DFT results

Task: estimate the PET-OMAD-S (machine-learned potential) result for cubic ordered MgTe0.25S0.75 (space group #221).
Answer: isotropic shear modulus μ (Hill approximation) 43.49 GPa, E_VRH 106.8 GPa, maximum phonon frequency at Γ (simulation cell) 337.3 1/cm, E_mix (ref. MgTe and MgS, both Fm-3m) 115.9 meV atom⁻¹, Poisson's ratio (Hill) 0.227 and longitudinal wave velocity of the polycrystalline aggregate 6.038 km/s

Q: What does PBE+D3(BJ) give for trigonal TeSe3 (space group #152)?
A: The isotropic shear modulus μ (Hill approximation) is 16.06 GPa, the E_VRH is 40.61 GPa, the elastic constant C11 is 36.78 GPa, the elastic constant C12 is 11.94 GPa, the elastic constant C13 is 29.92 GPa and the elastic constant C33 is 85.98 GPa.

Q: What does SevenNet-0 (machine-learned potential) give for orthorhombic ordered Ge0.5Sn0.5O2 (space group #47)?
A: The isotropic shear modulus μ (Hill approximation) is 93.07 GPa and the E_VRH is 240.0 GPa.

Q: What does MACE-MPA-0 (machine-learned potential) give for monoclinic Ga2AlN2P (space group #8)?
A: The isotropic shear modulus μ (Hill approximation) is 55.70 GPa, the E_VRH is 142.2 GPa, the Poisson's ratio (Hill) is 0.276 and the Vickers hardness H_V from an empirical formula is 8.410 GPa.

Q: What does PET-OMat-S+D3(BJ) (machine-learned potential) give for YInTe2Cl2 (space group Pc)?
A: The isotropic shear modulus μ (Hill approximation) is 7.81 GPa and the E_VRH is 20.02 GPa.

Task: estimate the PET-OMat-S (machine-learned potential) result for monoclinic Hg4SeTe2S (space group #6).
Answer: isotropic shear modulus μ (Hill approximation) 13.29 GPa, E_VRH 35.64 GPa, maximum phonon frequency at Γ (simulation cell) 218.5 1/cm, E_mix (ref. Hg4SeTe3 and Hg4SeS3, both Pmm2) 8.357 meV atom⁻¹, Poisson's ratio (Hill) 0.341 and longitudinal wave velocity of the polycrystalline aggregate 2.724 km/s

Task: estimate the PET-OMAD-S (machine-learned potential) result for Hg2AlIn3Se8 (space group C2).
Answer: isotropic shear modulus μ (Hill approximation) 16.20 GPa, E_VRH 41.22 GPa, maximum phonon frequency at Γ (simulation cell) 357.5 1/cm, E_mix (ref. HgIn2Se4 and HgAl2Se4, both I-4) 1.792 meV atom⁻¹, Poisson's ratio (Hill) 0.272 and longitudinal wave velocity of the polycrystalline aggregate 2.915 km/s

Q: What does PET-MAD-S 1.6 (machine-learned potential) give for rhombohedral NaLiVBiO6 (space group #146)?
A: The isotropic shear modulus μ (Hill approximation) is 35.31 GPa, the E_VRH is 86.79 GPa, the elastic constant C11 is 190.8 GPa, the elastic constant C12 is 84.83 GPa, the elastic constant C13 is 6.92 GPa and the elastic constant C33 is 46.39 GPa.

Task: estimate the PET-OMat-S (machine-learned potential) result for hexagonal ordered Ta0.5Nb0.5N (space group #187).
Answer: isotropic shear modulus μ (Hill approximation) 218.0 GPa, E_VRH 536.5 GPa, elastic constant C11 615.7 GPa, elastic constant C12 192.0 GPa, elastic constant C13 151.7 GPa and elastic constant C33 770.8 GPa

Task: estimate the PBE+D3 result for cubic HgTe (space group #216) (remark: doubtful).
Answer: isotropic shear modulus μ (Hill approximation) 9.26 GPa, E_VRH 25.73 GPa, elastic constant C11 45.17 GPa, elastic constant C12 35.86 GPa, elastic constant C44 14.62 GPa and Poisson's ratio (Hill) 0.390
Experimentally, HgTe (F-43m) has a shear modulus of 14.7 GPa, a Young's modulus of 39.4 GPa (290 K, Hill average from single-crystal stiffnesses), a C11 of 54.8 GPa (zincblende, 290 K), a C12 of 38.1 GPa (zincblende, 290 K), a C44 of 20.4 GPa (single crystal, 290 K) and a Poisson's ratio of 0.344 (isotropic average of measured elastic constants).

Q: What does PET-OMAD-S (machine-learned potential) give for hexagonal Nb3CN2 (space group #182)?
A: The isotropic shear modulus μ (Hill approximation) is 166.8 GPa, the E_VRH is 421.9 GPa, the maximum phonon frequency at Γ (simulation cell) is 741.1 1/cm and the E_mix (ref. NbN and NbC, both P63/mmc) is -31.81 meV atom⁻¹.

Task: estimate the PBE result for FePCl (space group Pmn21).
Answer: isotropic shear modulus μ (Hill approximation) 57.18 GPa, E_VRH 139.6 GPa, Poisson's ratio (Hill) 0.221, longitudinal wave velocity of the polycrystalline aggregate 6.045 km/s and S-wave velocity of the polycrystalline material 3.618 km/s

Q: What does SevenNet-l3i5 (machine-learned potential) give for In3Ga2As5 (space group Imm2)?
A: The isotropic shear modulus μ (Hill approximation) is 24.91 GPa, the E_VRH is 64.40 GPa, the Poisson's ratio (Hill) is 0.292, the Vickers hardness H_V from an empirical formula is 3.762 GPa, the longitudinal wave velocity of the polycrystalline aggregate is 4.026 km/s and the S-wave velocity of the polycrystalline material is 2.181 km/s.

Q: What does PET-MAD-S 1.6 (machine-learned potential) give for trigonal AgCuAl3 (space group #156)?
A: The isotropic shear modulus μ (Hill approximation) is 35.33 GPa, the E_VRH is 94.55 GPa, the elastic constant C11 is 167.4 GPa, the elastic constant C12 is 77.15 GPa, the elastic constant C13 is 59.02 GPa and the elastic constant C33 is 153.3 GPa.

Q: What does r2SCAN give for monoclinic InGaAl2As2Sb2 (space group #6)?
A: The isotropic shear modulus μ (Hill approximation) is 32.02 GPa, the E_VRH is 80.98 GPa, the maximum phonon frequency at Γ (simulation cell) is 345.8 1/cm, the E_mix (ref. InAlAsSb and GaAlAsSb, both Pm) is 35.17 meV atom⁻¹, the Poisson's ratio (Hill) is 0.264 and the Vickers hardness H_V from an empirical formula is 4.836 GPa.

Q: What does MACE-MPA-0 (machine-learned potential) give for rhombohedral Ni2AuAlSb2 (space group #160)?
A: The isotropic shear modulus μ (Hill approximation) is 30.56 GPa, the E_VRH is 83.05 GPa, the elastic constant C11 is 135.0 GPa, the elastic constant C12 is 75.07 GPa, the elastic constant C13 is 80.29 GPa and the elastic constant C33 is 140.8 GPa.

Task: estimate the LDA result for monoclinic ZrSnS2Se2 (space group #10).
Answer: isotropic shear modulus μ (Hill approximation) 20.74 GPa, E_VRH 53.23 GPa and Poisson's ratio (Hill) 0.283

Q: What does MACE-MPA-0 (machine-learned potential) give for orthorhombic Ba2SrHf2TiO9 (space group #65)?
A: The isotropic shear modulus μ (Hill approximation) is 97.52 GPa, the E_VRH is 243.8 GPa, the maximum phonon frequency at Γ (simulation cell) is 770.6 1/cm, the Poisson's ratio (Hill) is 0.250, the longitudinal wave velocity of the polycrystalline aggregate is 6.380 km/s and the S-wave velocity of the polycrystalline material is 3.683 km/s.

Q: What does PET-OMat-S (machine-learned potential) give for monoclinic YScAlN3 (space group #12)?
A: The isotropic shear modulus μ (Hill approximation) is 95.91 GPa and the E_VRH is 243.8 GPa.

Q: What does PET-OMAD-S (machine-learned potential) give for rhombohedral Au2In3Sn (space group #160)?
A: The isotropic shear modulus μ (Hill approximation) is 12.15 GPa, the E_VRH is 34.38 GPa, the elastic constant C11 is 83.46 GPa, the elastic constant C12 is 59.67 GPa, the elastic constant C13 is 59.74 GPa and the elastic constant C33 is 83.73 GPa.

Task: estimate the PET-MAD-S 1.6+D3(BJ) (machine-learned potential) result for monoclinic Bi3SbSe2STe3 (space group #8).
Answer: isotropic shear modulus μ (Hill approximation) 12.66 GPa, E_VRH 33.52 GPa, maximum phonon frequency at Γ (simulation cell) 221.5 1/cm and E_mix (ref. Bi3SbS3Te3 and Bi3SbSe3Te3, both Cm) 4.339 meV atom⁻¹

Task: estimate the PET-OMat-S+D3(BJ) (machine-learned potential) result for monoclinic ordered In0.25Ga0.75Se (space group #6).
Answer: isotropic shear modulus μ (Hill approximation) 18.15 GPa, E_VRH 45.54 GPa, maximum phonon frequency at Γ (simulation cell) 286.0 1/cm and E_mix (ref. InSe and GaSe, both R3m) 14.09 meV atom⁻¹

Task: estimate the PBE result for Mg3ScAg4 (space group Im-3m).
Answer: isotropic shear modulus μ (Hill approximation) 23.47 GPa, E_VRH 62.97 GPa, maximum phonon frequency at Γ (simulation cell) 232.2 1/cm, E_mix (ref. ScAg and MgAg, both Pm-3m) 48.32 meV atom⁻¹, Poisson's ratio (Hill) 0.341 and longitudinal wave velocity of the polycrystalline aggregate 4.047 km/s

Task: estimate the MACE-MPA-0 (machine-learned potential) result for fcc Li.
Answer: isotropic shear modulus μ (Hill approximation) 3.91 GPa, E_VRH 10.65 GPa, elastic constant C11 13.29 GPa, elastic constant C12 12.69 GPa, elastic constant C44 11.62 GPa and Poisson's ratio (Hill) 0.362
When Li (Im-3m) is measured, the shear modulus is 4.24 GPa. When Li (bcc, Im-3m) is measured, the Young's modulus is 11.7 GPa and the Poisson's ratio is 0.359.

Q: What does PBE give for Hg3Zn3Se3TeS2 (space group P31m)?
A: The isotropic shear modulus μ (Hill approximation) is 18.38 GPa, the E_VRH is 48.88 GPa, the maximum phonon frequency at Γ (simulation cell) is 251.1 1/cm, the E_mix (ref. HgZnSeTe and HgZnSeS, both P3m1) is -5.294 meV atom⁻¹, the Poisson's ratio (Hill) is 0.330 and the longitudinal wave velocity of the polycrystalline aggregate is 3.368 km/s.

Q: What does MACE-MPA-0 (machine-learned potential) give for InGaAl2O6 (space group R3)?
A: The isotropic shear modulus μ (Hill approximation) is 94.74 GPa, the E_VRH is 244.7 GPa, the maximum phonon frequency at Γ (simulation cell) is 665.8 1/cm, the E_mix (ref. GaAlO3 and InAlO3, both R32) is 4.377 meV atom⁻¹, the Poisson's ratio (Hill) is 0.291 and the longitudinal wave velocity of the polycrystalline aggregate is 7.628 km/s.

Task: estimate the PET-MAD-S 1.6 (machine-learned potential) result for tetragonal Rb2CdI4 (space group #139).
Answer: isotropic shear modulus μ (Hill approximation) 3.81 GPa, E_VRH 10.41 GPa, elastic constant C11 28.97 GPa, elastic constant C12 1.45 GPa, elastic constant C13 7.03 GPa and elastic constant C33 26.25 GPa

Q: What does PBEsol give for monoclinic SnGeSi2O8 (space group #5)?
A: The isotropic shear modulus μ (Hill approximation) is 21.76 GPa, the E_VRH is 43.06 GPa, the maximum phonon frequency at Γ (simulation cell) is 1070 1/cm and the E_mix (ref. SnSiO4 and GeSiO4, both C2221) is 0.680 meV atom⁻¹.

Q: What does PET-OMat-S (machine-learned potential) give for Si2Se3S (space group C2)?
A: The isotropic shear modulus μ (Hill approximation) is 13.51 GPa, the E_VRH is 32.97 GPa, the maximum phonon frequency at Γ (simulation cell) is 483.5 1/cm, the E_mix (ref. SiS2 and SiSe2, both I-42d) is 4.918 meV atom⁻¹, the Poisson's ratio (Hill) is 0.220 and the longitudinal wave velocity of the polycrystalline aggregate is 3.344 km/s.

Q: What does PBE give for tetragonal Hg2ZnCdTe4 (space group #121)?
A: The isotropic shear modulus μ (Hill approximation) is 17.17 GPa, the E_VRH is 45.40 GPa, the maximum phonon frequency at Γ (simulation cell) is 183.1 1/cm, the E_mix (ref. HgZnTe2 and HgCdTe2, both P-4m2) is -0.475 meV atom⁻¹, the Poisson's ratio (Hill) is 0.322 and the longitudinal wave velocity of the polycrystalline aggregate is 3.134 km/s.

Task: estimate the MACE-MPA-0 (machine-learned potential) result for Ba2SrSn3O9 (space group P-3m1).
Answer: isotropic shear modulus μ (Hill approximation) 83.12 GPa, E_VRH 206.8 GPa, elastic constant C11 245.9 GPa, elastic constant C12 78.57 GPa, elastic constant C13 80.32 GPa and elastic constant C33 241.0 GPa

Q: What does PBE give for monoclinic K4Na2Al2As3P (space group #8)?
A: The isotropic shear modulus μ (Hill approximation) is 14.82 GPa, the E_VRH is 36.34 GPa, the maximum phonon frequency at Γ (simulation cell) is 351.5 1/cm, the E_mix (ref. K2NaAlAs2 and K2NaAlP2, both Ibam) is 1.013 meV atom⁻¹, the Poisson's ratio (Hill) is 0.226 and the longitudinal wave velocity of the polycrystalline aggregate is 4.027 km/s.